First-principles data

CuAl7 (space group P2/m), Ga substitutional on Al (Ga(Al)) (site 2 of 5), 1 in 28
functional: r2SCAN+rVV10
electronic density of states near the Fermi level (within about 0.4 eV): 0.359 states/eV per atom

NbRuAl2 (space group I-4m2), Zr substitutional on Nb (Zr(Nb)), 20% Zr
functional: DFT-PBEsol
electronic density of states near the Fermi level (within about 0.4 eV): 0.478 states/eV per atom

(10-10)-oriented Sn3SeTe2 surface (space group P-3m1), 15.1 Å film
functional: DFT (LDA)
remark: doubtful: the gap is so narrow that the bands may be crossed or inverted
calculated energy band gap: 0.12 eV

Bi2Se (space group P-3m1), neutral Se-site vacancy (V(Se)) (6-fold site), 36-atom cell, Se-rich
functional: AM05
remark: doubtful: it includes the strain energy of another functional's geometry
defect formation energy: 0.63 eV

(010)-oriented HfZrO4 surface (space group P21/m), 7.1 Å film
functional: DFT-PBE
ionization energy: 5.78 eV

Sc2BiO4Br (space group P4/mmm)
functional: DFT-PBE
hole effective mass (harmonic mean over directions): 1.360 m_0
shear modulus (VRH average): 22.65 GPa
Hill-averaged Young's modulus: 62.85 GPa
elastic stiffness coefficient c11: 153.3 GPa
elastic stiffness coefficient c12: 85.19 GPa

(11-20)-oriented HgMg3S2Se2 surface (space group P3m1), 4.1 Å film
functional: DFT (LDA)
ionization energy: 6.03 eV

Bi2S3, isolated sheet
functional: DFT-PBE
ionization energy: 6.46 eV

Ruddlesden–Popper Li2SrNb2O7 (space group Cmcm), neutral Nb-site vacancy (V(Nb)), 24-atom cell
functional: DFT-PBE
average outward displacement of the defect's nearest neighbors: 0.202 Å
maximum displacement of a host atom from its unrelaxed position: 0.475 Å

GeSb2Te4 (space group R-3m)
functional: r2SCAN+SOC
electronic density of states near the Fermi level (within about 0.4 eV): 0.432 states/eV per atom

Mo2STe3 (space group P3m1), Fe substitutional on Mo (Fe(Mo)) (next to 3 S and 3 Te), 12.5% Fe
functional: rev-vdW-DF2
unit-cell edge length a: 3.449 Å
unit cell dimension c: 13.50 Å
avg. dopant–NN distance (6 neighbors): 2.528 Å
relative change in volume per atom: -0.230 %

(100)-oriented Ge2Sb2Te5 surface (space group P-1), 10.2 Å film
functional: DFT-PBE
ionization energy: 4.45 eV

(101)-oriented Co2B surface (space group I4/mcm), 8.1 Å film
functional: revPBE
calculated energy band gap: 0.00 eV
measured: bulk Co2B (I4/mcm): band gap = 0 eV (a metal, no gap)

Zr2HfPbSi2O12 (space group C2)
functional: DFT (LDA)
remark: doubtful: it includes the strain energy of another functional's geometry
enthalpy of mixing ΔH_mix from the P2 end members ZrHfSiO6 and ZrPbSiO6: -0.871 meV per atom

Ag3Sb (space group Pmmn)
functional: PET-OMat-S (machine-learned potential)
average volume per atom: 19.8 Å3/atom
measured: volume = 19.03 Å³/atom (diffraction)

(10-10)-oriented WMoGe2 surface (space group P-3m1), 10.9 Å film
functional: DFT-PBEsol
calculated energy band gap: 0.00 eV

InMnPCl (space group R3m), isolated sheet, 1 layer
functional: rev-vdW-DF2
electronic density of states near the Fermi level (within about 0.2 eV): 0.604 states/eV per atom
spin polarization ratio near the Fermi energy: -50.00 %
max. atomic spin moment m_s: 2.742 μ_B

(100)-oriented ThCr2Si2-type BaPd2As2 surface, 9.0 Å film
functional: PET-OMat-S (machine-learned potential)
γ_surf: 0.51 J/m2

TlGa3Ge4Te4 (space group Cm), isolated sheet, 1 layer
functional: PBE+D3(BJ)
remark: doubtful
ionization energy: 4.82 eV

BiSbS2I2 (space group Pmc21), isolated sheet, 1 layer
functional: DFT-HSE06
calculated energy band gap: 2.41 eV

MoSeTe (space group R3m)
functional: optB88-vdW
remark: doubtful: it includes the strain energy of another functional's geometry
E_f: -0.41 eV per atom

LaAlO3 (space group Imma), Ce substitutional on La (Ce(La)), 12.5% Ce
functional: DFT-PBE
remark: doubtful: the run may have ended in a false, metastable or unconverged electronic or spin state
max. atomic spin moment m_s: 1.008 μ_B

Ir2AlSi2 (space group P-3m1), Cu substituting for Ir, 8.33% Cu
functional: DFT-PBEsol
electronic density of states near the Fermi level (within about 0.4 eV): 0.178 states/eV per atom

Nb3Mo3Al2C4 (space group P-3m1)
functional: DFT-PBEsol
E_f: -0.38 eV per atom

(100)-oriented HfGeO4 surface (space group Cmmm), 6.5 Å film
functional: DFT-PBEsol
EA: 6.35 eV

RuNi (space group R-3m), neutral Ru-site vacancy (V(Ru)), 32-atom cell, Ru-rich
functional: DFT-r2SCAN
defect formation energy: 1.54 eV

MgSnPbBr6 (space group P312)
functional: DFT-r2SCAN
orientationally averaged electronic relative permittivity ε_r,∞: 4.623
long-wavelength index of refraction (isotropic average): 2.150

SiGe (space group R3m), Ga substitutional on Si (Ga(Si)) (next to 4 Si), 1 in 16
functional: PET-MAD-S 1.6 (machine-learned potential)
substitutional energy: 0.13 eV

Ba2Zr6BCl17 (space group I4/m), Se substituting for Cl (site 4 of 4), 1 in 17
functional: DFT-PBEsol
remark: doubtful
substitutional energy: 2.22 eV

orthorhombic RuB2
functional: revTPSS
electronic density of states near the Fermi level (within about 0.4 eV): 0.245 states/eV per atom

Co3NiSi8 (space group Pm-3m)
functional: DFT-r2SCAN
remark: doubtful
electronic density of states near the Fermi level (within about 0.4 eV): 0.272 states/eV per atom

CaFI (space group P63/mmc)
functional: HSE06@PBE
calculated direct band gap: 4.803 eV